Calculated properties

HSEsol predicts that MoNi3 (P63/mmc) (remark: without LO-TO splitting) has a highest-frequency Γ mode without LO–TO splitting of 277 cm-1.

HSE predicts that SrBa2PbTeSe3 (Pm) (remark: without LO-TO splitting) has a highest-frequency Γ mode without LO–TO splitting of 145 cm-1.

r²SCAN predicts that Ti2CuGe (P4/mmm) (-0.5% biaxial strain in the (001) plane) (remark: without LO-TO splitting) has a highest-frequency Γ mode without LO–TO splitting of 330 cm-1.

MACE-MPA-0 (machine-learned potential) gives the Pd-Cd compound Pd2Cd3 (P-3m1) (remark: without LO-TO splitting) a highest-frequency Γ mode without LO–TO splitting of 157 cm-1.

SOGGA predicts that roquesite (copper indium sulfide) (ε_biax = +3% in the (001) plane, all other strains zero) (remark: without LO-TO splitting) has a highest-frequency Γ mode without LO–TO splitting of 292 cm-1. As measured, unstrained CuInS2 (I-42d) has a highest zone-centre phonon of 328 cm⁻¹ (infrared spectroscopy).

r²SCAN predicts that K2CdCl2Br2 (I4/mmm) (remark: without LO-TO splitting) has a highest-frequency Γ mode without LO–TO splitting of 259 cm-1.

PET-OMat-S+D3(BJ) (machine-learned potential) gives Kr (P63/mmc) (at 1 GPa) (remark: without LO-TO splitting) a highest-frequency Γ mode without LO–TO splitting of 66 cm-1.

GGA-PBEsol gives the cesium gold phosphide Cs3Au3P2 (R-3m) (remark: without LO-TO splitting) a highest-frequency Γ mode without LO–TO splitting of 320 cm-1.

GGA-PBEsol gives the Ti-Rh-Al compound Ti5Rh4Al (P4/mmm) (remark: without LO-TO splitting) a highest-frequency Γ mode without LO–TO splitting of 330 cm-1.

PET-MAD-S 1.6 (machine-learned potential) gives Au2CdGeTe4 (I-42m) (remark: without LO-TO splitting) a highest-frequency Γ mode without LO–TO splitting of 204 cm-1.

PET-OMAD-S (machine-learned potential) gives Ga2TeSe (R-3m) (remark: without LO-TO splitting) a highest-frequency Γ mode without LO–TO splitting of 165 cm-1.

GGA-PBEsol gives PbCdSn2S4 (P2/m) (remark: without LO-TO splitting) a highest-frequency Γ mode without LO–TO splitting of 244 cm-1.

PET-OMat-S (machine-learned potential) gives Cu2AuIn2 (P3m1) (remark: without LO-TO splitting) a highest-frequency Γ mode without LO–TO splitting of 193 cm-1.

GFN1-xTB (tight binding) predicts that CdPb3Se3Te (R3m) (remark: without LO-TO splitting) has a highest-frequency Γ mode without LO–TO splitting of 186 cm-1.

GGA-PBEsol predicts that the Cu-Pt compound CuPt (P4/nmm) (remark: without LO-TO splitting) has a highest-frequency Γ mode without LO–TO splitting of 248 cm-1.

GGA-PBEsol gives MgSc2GeN4 (I-42m) (remark: without LO-TO splitting) a highest-frequency Γ mode without LO–TO splitting of 685 cm-1.

GGA-PBEsol predicts that the cesium magnesium hydride Cs2MgH4 (I4/mmm) (remark: without LO-TO splitting) has a highest-frequency Γ mode without LO–TO splitting of 1034 cm-1.

r²SCAN predicts that Sc3AsS2 (Immm) (remark: without LO-TO splitting) has a highest-frequency Γ mode without LO–TO splitting of 302 cm-1.

r²SCAN gives ZrO2 (P42/nmc) (-2% uniaxial strain along [001]) (remark: without LO-TO splitting) a highest-frequency Γ mode without LO–TO splitting of 671 cm-1. Experiment gives unstrained ZrO2 (tetragonal, P42/nmc) a highest zone-centre phonon of 648 cm⁻¹ (powder, Raman spectroscopy).

PET-OMAD-S (machine-learned potential) gives LiNbO3-type magnesium metastannate (remark: without LO-TO splitting) a highest-frequency Γ mode without LO–TO splitting of 660 cm-1.

PET-OMat-S (machine-learned potential) predicts that YAu2Ge2 (I4/mmm) (remark: without LO-TO splitting) has a highest-frequency Γ mode without LO–TO splitting of 272 cm-1.

HSE gives CuAgB2S4 (I-4) ((100) in-plane biaxial strain of -1.2%) (remark: without LO-TO splitting) a highest-frequency Γ mode without LO–TO splitting of 692 cm-1.

PET-MAD-S 1.6 (machine-learned potential) gives Cd2ZnSSe2 (P3m1) (remark: without LO-TO splitting) a highest-frequency Γ mode without LO–TO splitting of 322 cm-1.

rev-vdW-DF2 gives MgIrAgAl (F-43m) (remark: without LO-TO splitting) a highest-frequency Γ mode without LO–TO splitting of 307 cm-1.

GGA-PBEsol gives the hafnium molybdenum vanadium nitride Hf2MoVN2 (Pm) (remark: without LO-TO splitting) a highest-frequency Γ mode without LO–TO splitting of 594 cm-1.

WC predicts that the barium cadmium telluride BaCdTe2 (I-4m2) (remark: without LO-TO splitting) has a highest-frequency Γ mode without LO–TO splitting of 148 cm-1.

r²SCAN predicts that HfZrB4 (Pmmm) (remark: without LO-TO splitting) has a highest-frequency Γ mode without LO–TO splitting of 807 cm-1.

r²SCAN predicts that Ba2Sr2P2O (I4/mmm) ((001) in-plane biaxial strain of -1%) (remark: without LO-TO splitting) has a highest-frequency Γ mode without LO–TO splitting of 360 cm-1.

r²SCAN gives the magnesium scandium selenide MgScSe2 (R-3m) (remark: without LO-TO splitting) a highest-frequency Γ mode without LO–TO splitting of 267 cm-1.

PET-MAD-S 1.6 (machine-learned potential) predicts that Na2Mg2PAs (P4mm) (remark: without LO-TO splitting) has a highest-frequency Γ mode without LO–TO splitting of 346 cm-1.

HSE predicts that CsSnH2Br (Cm) (remark: without LO-TO splitting) has a highest-frequency Γ mode without LO–TO splitting of 1581 cm-1.

r²SCAN gives Ta2Al3Si (Fmmm) (remark: without LO-TO splitting) a highest-frequency Γ mode without LO–TO splitting of 426 cm-1.